Simulation summary

1. tetragonal perovskite potassium manganese fluoride in I4/mcm, #140: DFT-r2SCAN (remark: not the ground state) net moment 1.00 μB/atom
2. Mn4Co3Ni in P4/mmm, (110) surface, 4.0 Å film: DFT-r2SCAN net moment 2.93 μB/atom
3. FeRuGa in Pm: DFT-r2SCAN net moment 1.29 μB/atom
4. MgY2CoO6 in R-3, (11-20) surface, 8.1 Å film: DFT-HSE06 net moment 0.23 μB/atom
5. Fe5CoPt4 in Pmmm, (110) surface, 6.5 Å film: optB88-vdW net moment 1.78 μB/atom
6. tetragonal CoRh₈ in I4/mmm, #139, (001) slab, 3.7 Å thick: DFT-HSE06 (remark: not the ground state) net moment 1.58 μB/atom
7. monoclinic AuFe₂Pd₈ in C2/m, #12: DFT-PBEsol net moment 0.80 μB/atom
8. hexagonal AsC₂GaMn₄ in P-6m2, #187, (11-20) slab, 7.3 Å thick: DFT-PBEsol net moment 0.94 μB/atom
9. rhombohedral Te₈VZr₃ in R-3m, #166: HSE06+D3(BJ) net moment 0.12 μB/atom
10. tetragonal Cu₄MnS₅ in I-4, #82, (100) slab, 12.1 Å thick: BEEF-vdW net moment 0.11 μB/atom
11. rhombohedral vanadium disulfide in R3m, #160: r2SCAN+rVV10 net moment 0.32 μB/atom
12. monoclinic O₈SrV₃ in C2/m, #12, (100) slab, 8.6 Å thick: r2SCAN+rVV10 net moment 0.08 μB/atom
13. monoclinic GaMoO₃ in C2/c, #15, (110) slab, 13.4 Å thick: DFT-PBEsol (remark: not the ground state) net moment 0.40 μB/atom
14. CuFeSb in P4/nmm: DFT-HSE06 net moment 0.89 μB/atom; vs experimental value: saturation moment per atom = 0.5667 μB (polycrystal, 2 K, SQUID magnetometry)
15. tetragonal Fe₅MnPd₂Ti₈ in I4/mmm, #139: DFT-PBEsol net moment 0.01 μB/atom
16. AuFe₂Pt, (110) slab, ≈8-Å-thick layer: v2-sregTM net moment 1.61 μB/atom
17. tetragonal GePrTi in P4/nmm, #129, (100) slab, 4.0 Å thick: PBEsol+SOC net moment 1.15 μB/atom
18. cubic AlCoCuNi in F-43m, #216, (110) slab, 6.0 Å thick: DFT-PBEsol net moment 0.19 μB/atom
19. Fe₅Rh, (100) slab, ≈13-Å-thick layer: DFT-r2SCAN net moment 2.53 μB/atom
20. CrIrMnSi, (110) slab, ~8 Å thick, outermost Cr replaced by Ti: DFT-PBEsol (remark: doubtful) net moment 0.56 μB/atom
21. Cs2CrF6 in Fm-3m, (110) surface, 6.3 Å film: HLE16 net moment 0.22 μB/atom
22. CaMnRuSi2 in I-4m2, (100) surface, 7.9 Å film: DFT-r2SCAN net moment 0.68 μB/atom
23. monoclinic Al₂CoPt in P2₁, #4: DFT-HSE06 net moment 0.29 μB/atom
24. monoclinic Mn₂S₄Ti in C2/m, #12, (010) slab, 4.9 Å thick: DFT-r2SCAN net moment 1.43 μB/atom